Within vdW-DF2, a two-dimensional (2D) nanosheet of molybdenum vanadium telluride MoVTe₄ (space group Cm, no. 8) (2-layer stack) is found to have a density of states within about 0.2 eV of the Fermi energy of 0.539 states/eV per atom.

Within r²SCAN+D3(BJ)-ATM, Sb incorporated on the Si sublattice in ordered SiS₀.₅Se₁.₅ (space group Cm, no. 8) (doped with 25% antimony) is found to have a net magnetic moment of the simulation cell (spin only) of 1 μB and a largest atomic spin magnetic moment of 0.218 μB.

A neutral Y vacancy in Y2AgSn (space group P4/mmm) (32-atom cell) was studied in GGA-PBEsol, where its density of states within about 0.4 eV of the Fermi energy equals 0.747 states/eV per atom.

Within DSH, scheelite-type calcium molybdenum oxide is found to have a theoretical energy gap of 6.2 eV. Measurements on it find a band gap of 3.79 eV (tetragonal scheelite, powder, UV-vis diffuse reflectance).

Within r2SCAN meta-GGA, the (10-10) face of MgAu₂AgAl₂ intermetallic (space group P-3m1, no. 164) (15.5 Å thick layer) is found to have an E_surf of 1.2 J m⁻².

Cu2SiS3 (space group Cmc21) was studied in GGA-PBEsol, where its average volume per atom equals 17 Å^3/atom.

Within r2SCAN meta-GGA, the (010) arsenopyrite-type FeAsTe surface (12.1 Å thick layer) is found to have a theoretical energy gap of 0.4 eV.

Within HSE06 hybrid DFT, InAl3P3As (space group Cm) is found to have a theoretical E_g^dir of 2.450 eV.

Mg₃Y₂Cu₂ intermetallic (space group Cmmm, no. 65) was studied in HSE06 hybrid DFT (remark: doubtful: it relaxed to a cell whose proportions differ from the given one's by over 8%), where its average volume per atom equals 22 Å^3/atom.

the palladium ruthenium fluoride PdRuF₆ (space group R-3, no. 148) was studied in r2SCAN meta-GGA, where its average volume per atom equals 13 Å^3/atom.

Nb incorporated on the W sublattice in tungstia (WO₃) (space group P2₁2₁2₁, no. 19) (substitution level 1/8) was studied in PET-OMAD-S (machine-learned potential), where its substitutional energy equals -0.3 eV.

Within HSE06+D3(BJ), the zirconium tantalum sulfide Zr₃TaS₈ (space group R-3m, no. 166) is found to have a theoretical energy gap of 0.0 eV.

Within DFT-LDA, Ir2Si (space group Pnma) is found to have a density of states within about 0.4 eV of the Fermi energy of 0.496 states/eV per atom.

Cs2Mo3As3 (space group P-6m2) was studied in r2SCAN meta-GGA, where its density of states within about 0.4 eV of the Fermi energy equals 0.519 states/eV per atom.

A neutral Ge-on-Si antisite defect (site 3 of 5) in Ge1 Si5 V1 W2 (space group I4mm, no. 107) (36 atoms per supercell, pure elements as reference) was studied in r2SCAN meta-GGA, where its E_form equals 0.8 eV.

Within DFT-LDA, a neutral Ni vacancy in CaPdNiAl5 (space group Imm2) (32-atom cell, from the pure elements) (remark: doubtful: it includes the strain energy of another functional's geometry) is found to have an E_form of 2.0 eV.

Within HSE06 hybrid DFT, the neutral Sn self-interstitial in MgZr₆Sn intermetallic (space group P-6m2, no. 187) (24 atoms per supercell, pure elements as reference) (remark: doubtful: it includes the strain energy of another functional's geometry) is found to have an E_form of 2.7 eV.

the iridium palladium cobalt silicide IrPdCo₂Si₂ (space group P4mm, no. 99) was studied in PBEsol+SOC, where its magnetic moment per atom equals 0.2 μB per atom.

Within GGA-PBEsol, the (001) face of iron trialuminide (FeAl₃) (space group P4₂/mnm, no. 136) (9.4 Å thick layer) is found to have a theoretical energy gap of 0.0 eV.

The (100) surface of Mg2LaPd2 (space group I4/mmm) (10.3 Å film) was studied in rVV10 (remark: doubtful), where its density of states within about 0.2 eV of the Fermi energy equals 0.480 states/eV per atom.

Within HSE06 hybrid DFT, a neutral Al-on-Ru antisite defect (site 1 of 2) in Ru₃RhAl₄ intermetallic (space group I4/mmm, no. 139) (40 atoms per supercell) is found to have a density of states within about 0.4 eV of the Fermi energy of 0.321 states/eV per atom.

The (10-10) face of europium (Eu) (space group P6₃/mmc, no. 194) (9.9 Å thick layer) was studied in GGA-PBEsol, where its E_surf equals 0.6 J m⁻².

Within r2SCAN meta-GGA, the lanthanum silver tin germanide La₃Ag₄Sn₂Ge₂ (space group C2/m, no. 12) is found to have an average volume per atom of 24 Å^3/atom.

the lanthanum iron germanide LaFe₃Ge₂ (space group P6₃/mmc, no. 194) was studied in GGA-PBEsol, where its density of states within about 0.4 eV of the Fermi energy equals 0.838 states/eV per atom, its spin polarization near E_F equals -22.08 % and its largest atomic spin magnetic moment equals 2.476 μB.

The (10-10) face of Y₆Ga₂Al intermetallic (space group P-62m, no. 189) (20.2 Å thick layer) was studied in HSE06 hybrid DFT (remark: doubtful: it includes the strain energy of another functional's geometry), where its E_surf equals 1.0 J m⁻².

Within PBEsol+D3(BJ), the strontium antimonide Sr₄Sb₃ (space group I-43d, no. 220) is found to have a density of states within about 0.4 eV of the Fermi energy of 0.773 states/eV per atom.

A neutral Cd vacancy (site 2 of 4) in ordered CdS₀.₇₅Te₀.₂₅ (space group Pm, no. 6) (32 atoms per supercell, pure elements as reference) was studied in AM05 (remark: doubtful: it includes the strain energy of another functional's geometry), where its E_form equals 3.4 eV.

the (110) ordered Sr₀.₈Ca₀.₂Te surface (space group I4/mmm, no. 139) (9.8 Å thick layer) was studied in HSE06 hybrid DFT, where its E_surf equals 0.3 J m⁻².

A neutral La vacancy in lanthanum rhodium phosphide LaRh₂P₂ (space group P4/nmm, no. 129) (40 atoms per supercell, pure elements as reference) was studied in r2SCAN meta-GGA, where its E_form equals 5.1 eV.

In₂Al intermetallic (space group Fddd, no. 70) was studied in MS-PBEl, where its density of states within about 0.4 eV of the Fermi energy equals 0.439 states/eV per atom.

Within LDA (VWN), the (110) face of calcium bismuth arsenide Ca₂BiAs (space group P4/mmm, no. 123) (12.5 Å thick layer) is found to have a density of states within about 0.2 eV of the Fermi energy of 0.523 states/eV per atom.

Within HSE12s, the hafnium zirconium bismuth antimonide HfZrBiSb (space group P-3m1, no. 164) is found to have a theoretical energy gap of 0.0 eV.